{"compound": "NaCu2SbS4", "space_group": "I-42m", "method": "N12", "volume [Å³/atom]": 21.3}
{"compound": "cubic calcium scandium oxide Ca6Sc2O", "space_group": "No. 225", "method": "PBEsol", "volume [Å³/atom]": 29.8}
{"compound": "monoclinic strontium nitride", "space_group": "No. 12", "method": "r2SCAN", "volume [Å³/atom]": 21.4}
{"compound": "ReFe6Ge6", "space_group": "P6/mmm", "method": "PBEsol", "volume [Å³/atom]": 12.7}
{"compound": "HfCoNiSi3", "space_group": "R3m", "method": "PBEsol", "volume [Å³/atom]": 14.4}
{"compound": "tetragonal Br4Rb2S", "space_group": "No. 139", "method": "HSEsol", "volume [Å³/atom]": 36.6}
{"compound": "Sr2HfNiO6", "space_group": "P4/mmm", "system": "P4/mmm order with 33% unlike pairs", "method": "MACE-MPA-0 (machine-learned potential)", "volume [Å³/atom]": 13.0}
{"compound": "tetragonal oxygen", "space_group": "No. 136", "method": "HSE06+D3", "volume [Å³/atom]": 19.1}
{"compound": "B19 MoPt", "system": "under uniaxial strain of -0.5% in the [100] direction", "method": "MEAM (force field)", "volume [Å³/atom]": 14.8}
{"compound": "hexagonal Y-Pd compound Y8Pd", "space_group": "No. 189", "method": "MACE-MPA-0 (machine-learned potential)", "volume [Å³/atom]": 30.3}
{"compound": "tetragonal sodium lanthanum titanate", "space_group": "No. 123", "method": "PBEsol", "volume [Å³/atom]": 11.5}
{"compound": "tetragonal carbon dioxide", "space_group": "No. 136", "system": "P = 2 GPa", "method": "r²SCAN+rVV10", "volume [Å³/atom]": 11.7, "experiment": "CO2 (Pa-3) at ambient pressure: volume = 14.82 Å³/atom (150 K, diffraction)"}
{"compound": "cubic Sr-Ir compound Sr2Ir", "space_group": "No. 225", "method": "r²SCAN+D3(BJ)-ATM", "volume [Å³/atom]": 30.8}
{"compound": "tetragonal Fe-Co-Pd compound FeCoPd6", "space_group": "No. 123", "system": "-0.75% (001) biaxial strain", "method": "r2SCAN", "volume [Å³/atom]": 14.3}
{"compound": "zircon-type lutetium orthovanadate", "method": "HSE06", "volume [Å³/atom]": 12.9, "experiment": "volume = 12.80 Å³/atom (298 K, diffraction)"}
{"compound": "monoclinic C2H8IN", "space_group": "No. 12", "method": "HSE06+D3", "volume [Å³/atom]": 11.4}
{"compound": "tetragonal Hf-Ga compound Hf3Ga2", "space_group": "No. 127", "system": "+1% (001) biaxial strain", "method": "PET-OMAD-S (machine-learned potential)", "volume [Å³/atom]": 19.0}
{"compound": "tetragonal cobalt platinum nickel silicide CoPtNi2Si4", "space_group": "No. 107", "method": "HISS", "volume [Å³/atom]": 11.7}
{"compound": "orthorhombic ordered YSc0.5In0.5N2", "space_group": "No. 69", "method": "PET-OMat-S (machine-learned potential)", "volume [Å³/atom]": 13.5}
{"compound": "tetragonal Fe-Rh-Pd-Mn compound FeRhPdMn", "space_group": "No. 119", "method": "PBEsol", "volume [Å³/atom]": 13.2}
{"compound": "hexagonal zinc tungsten nitride ZnWN2", "space_group": "No. 186", "method": "MACE-MPA-0 (machine-learned potential)", "volume [Å³/atom]": 10.7}
{"compound": "rhombohedral ordered Mg0.2Zn0.8S0.2Se0.8", "space_group": "No. 160", "system": "+1.5% (10-10) biaxial strain", "method": "PBEsol", "volume [Å³/atom]": 22.8}
{"compound": "orthorhombic palladium ruthenium germanide PdRu5Ge3", "space_group": "No. 38", "method": "MACE-MPA-0 (machine-learned potential)", "volume [Å³/atom]": 14.8}
{"compound": "trigonal Al3As2B3Sb4", "space_group": "No. 156", "method": "PBEsol", "volume [Å³/atom]": 21.5}